{"compound": "Sn5S8Se2", "space_group": "P-3m1", "system": "Br substituting for S (site 3 of 4), 1 in 24", "method": "r²SCAN+D3(BJ)", "remark": "doubtful: the moment doesn't fit the electron count, so bands are partly filled on this k-mesh", "computed maximum gap around the Fermi energy [eV]": 0.808, "computed energy of the lowest unoccupied state relative to the highest occupied state [eV]": 0.000, "expt.": "undoped SnS1.6Se0.4 (alloy, P-3m1): optical gap = 1.9 eV (300 K, piezoreflectance)"}
{"compound": "Pd3AsSe", "space_group": "C2/m, No. 12", "method": "PET-OMAD-S (machine-learned potential)", "atomic volume [Å3/atom]": 17.5}